DFT results

r2SCANh predicts that CdBeAs4 (F222, #22) has a calculated least direct gap of 2.03 eV, a density of 5.45 g/cm³ and an energy above competing phases of 119 meV/atom.
r2SCAN+rVV10 gives CsRbInSb2 (Pnma) a calculated least direct gap of 1.10 eV.
hybrid DFT (HSE06) gives ZnGeAs2 (P-42c) a calculated least direct gap of 0.47 eV, a density of 5.25 g/cm³ and an energy above competing phases of 16 meV/atom. Experimentally, ZnGeAs2 (I-42d) has a band gap of 1.15 eV. Experimentally, ZnGeAs2 (chalcopyrite, I-42d) has a density of 5.32 g/cm³.
hybrid DFT (HSE06) predicts that VCu2CsTe4 (C2, #5) has a calculated least direct gap of 1.40 eV.
hybrid DFT (HSE06) predicts that ZnGa2ON2 (P3m1) has a calculated least direct gap of 2.13 eV and a calculated band gap with spin-orbit coupling of 2.12 eV.
hybrid DFT (HSE06) gives Sb2TeSe2 (R3m, #160) a calculated least direct gap of 0.78 eV.
hybrid DFT (HSE06) gives Ag2Be6GaAlO10 (P-3m1) a calculated least direct gap of 4.04 eV.
r2SCANh gives Sc2PbO4 (Pnma, #62) a calculated least direct gap of 4.00 eV, a calculated band gap with spin-orbit coupling of 3.30 eV, a density of 6.73 g/cm³ and an energy above competing phases of 89 meV/atom.
HSE06+D3 gives ScSmS3 (Pnma, #62) (remark: 4f levels left out) a calculated least direct gap of 0.96 eV.
DFT (r2SCAN) predicts that Al2BeC2 (P-4m2, #115) has a calculated least direct gap of 1.77 eV.
hybrid DFT (HSE06) predicts that GaInF6 (R-3, #148) has a calculated least direct gap of 7.04 eV and a calculated band gap with spin-orbit coupling of 6.96 eV.
hybrid DFT (HSE06) gives NiPtS2Br2 (P-3m1) a calculated least direct gap of 2.12 eV.